Computed values

## In₅GaN₆ [P3m1, no. 156], uniaxially strained by +1% along [0001]
PBE results
mean atomic volume: 15.5 Å^3/atom

## trigonal Se [P3121]
PET-OMat-S (machine-learned potential) results
mean atomic volume: 29.8 Å^3/atom
measured: volume 26.10 Å³/atom (diffraction)

## rock-salt ZrN [Fm3̄m, no. 225]
r2SCAN results
mean atomic volume: 12.1 Å^3/atom
measured: volume 11.99 Å³/atom (diffraction)

## SbO₂F [P4/mmm, no. 123]
rSCAN results
mean atomic volume: 14.5 Å^3/atom

## NiAs-type AlP [P63/mmc], +0.5% biaxial strain in the (0001) plane
LDA results
mean atomic volume: 15.7 Å^3/atom

## ZrVS₄ [Pc, no. 7], ferromagnetic (001) sheets with alternating magnetization
PBEsol results
mean atomic volume: 17.4 Å^3/atom

## Bi2Se2Te [I-4m2]
LDA results
mean atomic volume: 35.0 Å^3/atom
measured: Bi2Se2Te (R-3m): volume 29.43 Å³/atom (diffraction)

## open-framework Si (Si24), under 2 GPa pressure
GFN1-xTB (tight binding) results
mean atomic volume: 23.1 Å^3/atom
measured: Si (Fd-3m) at ambient pressure: volume 20.02 Å³/atom (298 K, diffraction)

## Pb₂Ti₂N₃F₃ [Pmmm, no. 47]
PBE results
mean atomic volume: 13.5 Å^3/atom

## wurtzite CdTe [P6₃mc, no. 186], under 1 GPa pressure
PBEsol results
mean atomic volume: 33.6 Å^3/atom
measured: CdTe (F-43m) at ambient pressure: volume 34.01 Å³/atom (diffraction)

## Nb₇V [P2/m, no. 10], uniaxially strained by +0.8% along [010]
GFN1-xTB (tight binding) results
mean atomic volume: 17.7 Å^3/atom

## rock-salt BaO, under 4 GPa pressure
LDA results
mean atomic volume: 19.5 Å^3/atom

## Sn₅MgO₆ [P4mm, no. 99], -0.8% biaxial strain parallel to (001)
PBE+D3(BJ) results
mean atomic volume: 17.2 Å^3/atom

## 1T-PtTe₂
rev-vdW-DF2 results
mean atomic volume: 25.1 Å^3/atom
measured: volume 24.43 Å³/atom (diffraction)

## Ba₂CoWO₆ [Fm3̄m, no. 225], +1.5% biaxial strain parallel to (001)
PBEsol results
mean atomic volume: 13.1 Å^3/atom
measured: unstrained Ba2CoWO6 (Fm-3m): volume 13.33 Å³/atom (diffraction)

## SnSi₂O₆ [C2, no. 5]
rev-vdW-DF2 results
mean atomic volume: 13.8 Å^3/atom

## SbGa₄PAs₄ [Cm, no. 8]
PBEsol+D3 results
mean atomic volume: 23.8 Å^3/atom

## SnSi₃ [P3m1, no. 156]
PET-OMAD-S (machine-learned potential) results
mean atomic volume: 23.2 Å^3/atom

## NbV3Si3Ge [Pm]
PET-OMat-S (machine-learned potential) results
mean atomic volume: 14.4 Å^3/atom

## cubic KNbO₃, +0.75% biaxial strain parallel to (001)
PBEsol results
mean atomic volume: 12.8 Å^3/atom
measured: unstrained KNbO3 (P4mm): volume 12.98 Å³/atom (diffraction)

## Mn₂AlP₂ [Cmmm, no. 65]
MACE-MPA-0 (machine-learned potential) results
remark: doubtful: it relaxed to a cell whose proportions differ from the given one's by over 8%
mean atomic volume: 14.6 Å^3/atom

## Ga₃AlO₆ [Cm, no. 8], uniaxially strained by +2.4% along [100]
GFN1-xTB (tight binding) results
mean atomic volume: 11.2 Å^3/atom

## CoNiSn [P3m1, no. 156]
PBEsol results
mean atomic volume: 13.3 Å^3/atom
measured: CoNiSn (P63/mmc): volume 12.76 Å³/atom (diffraction)

## 4H-SiC
PET-OMat-S (machine-learned potential) results
mean atomic volume: 10.5 Å^3/atom
measured: SiC (R3m): volume 10.35 Å³/atom (diffraction)

## RhCuAl₄ [P4/mmm, no. 123], under 9 GPa pressure
PBEsol results
mean atomic volume: 15.2 Å^3/atom

## Ge7Si3 [R3m]
PBE results
mean atomic volume: 22.8 Å^3/atom

## Si5Ge3 [P-43m]
PBEsol results
mean atomic volume: 21.1 Å^3/atom

## wurtzite InP [P63mc]
PBEsol+D3(BJ) results
mean atomic volume: 24.6 Å^3/atom
measured: InP (F-43m): volume 25.03 Å³/atom (diffraction)

## MgSiN₂ [R3̄m, no. 166]
MACE-MPA-0 (machine-learned potential) results
mean atomic volume: 8.7 Å^3/atom

## InSbSeTe₂ [R3m, no. 160], uniaxially strained by -1.5% along [11̄00]
PBE+D3(BJ) results
mean atomic volume: 28.8 Å^3/atom

## MgCuZn₂O₄ [P3m1, no. 156]
SevenNet-l3i5 (machine-learned potential) results
mean atomic volume: 12.2 Å^3/atom

## rock-salt TaC [Fm3̄m, no. 225]
PBE results
mean atomic volume: 11.2 Å^3/atom
measured: volume 11.04 Å³/atom (diffraction)